Q: What does r²SCAN with spin-orbit coupling give for alpha-GaGeTe?
A: The band gap calculated with r2SCAN including spin-orbit coupling is 0.48 eV and the non-trivial energy gap calculated with r2SCAN is 0.00 eV.

Task: estimate the r²SCAN, of the electrons alone, at long wavelengths result for InTiNbN₄ (Cmc2₁).
Answer: RI 3.699 and double refraction 0.536

Q: What does the Bethe-Salpeter equation for an X-ray absorption spectrum (on r²SCAN's bands) give for α-LiAlO₂ (R-3m)?
A: The X-ray absorption cross section at the first maximum of the lithium K edge from the Bethe–Salpeter equation is 14.7 Mb.

Q: What does r²SCAN+rVV10 give for Ca₃Au₄P₄ (P-3m1)?
A: The formation energy is -0.77 eV/atom.

Q: What does r²SCAN+D4 give for TaNbSe2Cl2 (P3m1)?
A: The net magnetization is 0.00 μ_B/atom.

Q: What does r²SCAN+rVV10 give for Na₃PS₄ (Pmn2₁)?
A: The formation energy is -0.98 eV/atom.

Q: What does self-consistent phonons (a learned potential corrected by r²SCAN+rVV10, on DFT's structure as the potential relaxed it when warm) give for hexagonal LiZnSb (P6₃mc) (temperature: 300)?
A: The lowest static phonon frequency in the supercell at room temperature (SCPH, r2SCAN-corrected potential) is 25 1/cm, the static frequency of the softest cell-doubling mode at room temperature (SCPH, r2SCAN-corrected potential) is 28 1/cm, the static frequency of the lowest Γ-point optical phonon at room temperature from SCPH with an r2SCAN-corrected potential is 62 1/cm, the anharmonicity measure σ^A at room temperature (SCPH, structure relaxed with an r2SCAN+rVV10-corrected MLIP) is 0.29, the SCPH atomic volume at room temperature using an r2SCAN-corrected potential is 20.33 A^3/atom and the SCPH lattice vibrational free energy at room temperature (r2SCAN-corrected machine-learned force field) is -28.3 meV/atom.

Task: estimate the a fit to the RPA's screening (on r²SCAN's bands) result for LiAgBr₂ (I-42d).
Answer: range-separation parameter μ 1.20 Å⁻¹

Task: estimate the rev-vdW-DF2 result for K2PtCl6-type Rb₂TeCl₆.
Answer: net magnetization 0.00 μ_B/atom

Q: What does r²SCAN with spin-orbit coupling give for WSeBr₄ (Cc)?
A: The r2SCAN spin splitting at the valence band maximum is 22 meV, the r2SCAN spin splitting at the conduction band minimum is 5 meV and the valley splitting at the valence band maximum (r2SCAN) is 22 meV.

Experiment gives Cu4SnS4 (P21/c) a volume of 18.66 Å³/atom (170 K, diffraction).
Q: What does r²SCAN+rVV10 give for Cu₄SnS₄ (I-42m)?
A: The mean atomic volume is 18.2 A^3/atom.

Q: What does r²SCAN+U give for monoclinic NaMnO₂?
A: The formation energy is -2.05 eV/atom.